DFT results

Crystal; Symmetry; Theory; Remark; Result; expt.
CoNbSi; F-43m; r2SCAN; -; atomic volume 14.6 Å³ per atom; -
Sn4Ga2Au2SrBa; Amm2; PET-OMat-S (machine-learned potential); -; atomic volume 26.6 Å³ per atom; -
BaPtZn; P-6m2; HSE06; doubtful: it includes the strain energy of another functional's geometry; formation energy from the elements -0.71 eV atom⁻¹; -
Sb2S3; P21/m; MACE-MPA-0 (machine-learned potential); doubtful: it relaxed to a cell whose proportions differ from the given one's by over 8%; atomic volume 27.9 Å³ per atom; Sb2S3 (Pnma): volume 24.36 Å³/atom (diffraction)